HSE06 hybrid DFT run on Bi1 Sb1 Se1 Te2 (space group R3m), 2D sheet, 3-layer stack finished: calculated minimum direct energy gap = 0.516 eV
HSE06 hybrid DFT run on O4 Sc1 Ta1 (space group I-4m2), (100)-oriented surface, film thickness 3.9 Å finished: calculated minimum direct energy gap = 6.302 eV
HSE03 run on Hf1 O4 Zr1 (space group Pmmn), (010)-oriented surface, film thickness 5.4 Å finished: calculated minimum direct energy gap = 3.784 eV
DFT-LDA run on Co1 S1 Sb1 (space group P213), (001)-oriented surface, film thickness 8.6 Å (remark: doubtful: the gap is so narrow that the bands may be crossed or inverted) finished: calculated minimum direct energy gap = 0.228 eV; vs experiment: bulk Co1 S1 Sb1 (Pbca): band gap = 0.62 eV (single crystal, 10 K, absorption edge in optical conductivity)
HSE06 hybrid DFT run on Cl1 N1 Zn2 (space group Pna21), (100)-oriented surface, film thickness 9.1 Å finished: calculated minimum direct energy gap = 3.147 eV; vs experiment: bulk Cl1 N1 Zn2 (Pna21): band gap = 3.21 eV
HSE06@PBE run on Cd2 Hg1 Mg2 Se4 Te1 (space group C2), (100)-oriented surface, film thickness 9.7 Å finished: calculated minimum direct energy gap = 2.031 eV
DFT (PBE) run on Al1 Ga1 O3 (space group R3c) finished: calculated minimum direct energy gap = 3.973 eV; vs experiment: Al1 Ga1 O3 (alloy, R-3c): band gap = 6.45 eV (film, XPS energy-loss onset)
RPBE run on CuPt-ordered Ga2AsSb (space group R3m), (11-20)-oriented surface, film thickness 8.3 Å finished: calculated minimum direct energy gap = 0.997 eV; vs experiment: bulk GaAs0.5Sb0.5 (alloy, F-43m): band gap = 0.81 eV
HSE06 hybrid DFT run on anatase (TiO2) finished: calculated minimum direct energy gap = 3.994 eV; vs experiment: smallest direct gap = 3.98 eV (anatase, experiment quoted from earlier work)
PBE0 run on S3 Se1 Sn2 (space group C2/m), 2D sheet, 2-layer stack finished: calculated minimum direct energy gap = 2.458 eV
HSE06 hybrid DFT run on LiBeAs (space group P4/nmm), (100) surface, 7.5 Å film finished: calculated minimum direct energy gap = 2.172 eV
HSE06@PBE run on Al1 Ga1 In1 P3 (space group Imm2), (010)-oriented surface, film thickness 7.9 Å finished: calculated minimum direct energy gap = 2.352 eV